## tetragonal Mn3Fe4 in No. 139
r2SCAN results
remark: doubtful: it includes the strain energy of another functional's geometry
formation energy: 0.26 eV per atom

## KClF6 in R-3m, -0.8% biaxial strain in the (11-20) plane
SCAN results
remark: doubtful
hole effective mass mh* harmonically averaged over directions: 4.822 mₑ

## CoPdGeSi3 in R3m
LDA results
computed bandgap energy: 0.00 eV

## cubic Mg2Ta2O7 in No. 227
PBEsol results
minimum optical phonon frequency ω_min at the Γ point (imaginary modes negative): -124.4 1/cm
direction-averaged optical dielectric constant: 5.089
long-wavelength index of refraction (isotropic average): 2.256
birefringence Δn (ne − no): 0.000

## WRu2Pt in Amm2, -3% biaxial strain in the (001) plane
HSE06 results
density of states within about 0.2 eV of the Fermi energy: 0.421 states/eV per atom

## monoclinic AuCl3 (gold(III) chloride) in No. 14, at 1.5 GPa
HSE06+D3 results
V/N: 25.1 Å³ per atom
experimental value: AuCl3 (P21/c) at ambient pressure: volume = 26.81 Å³/atom (diffraction)

## monoclinic Ti5Mo3C2N2 in No. 5
N12 results
remark: doubtful: it includes the strain energy of another functional's geometry
formation energy: -0.73 eV per atom

## LuVNO in P4/mmm, +4.5% biaxial strain in the (001) plane
TASK results
largest single-site spin moment (m_max): 2.495 μB

## tetragonal MgCu2TiS4 in No. 82
PBEsol results
remark: doubtful
CBM effective mass: 1.40 mₑ

## Ag4InGaB2S8 in C2
mBJ results
CBM effective mass: 0.29 mₑ

## orthorhombic Au6In2SnSb in No. 25
PET-OMat-S (machine-learned potential) results
formation energy: -0.05 eV per atom

## orthorhombic CaPdSn2 in No. 63, at 2 GPa
r2SCAN results
density of states within about 0.2 eV of the Fermi energy: 0.316 states/eV per atom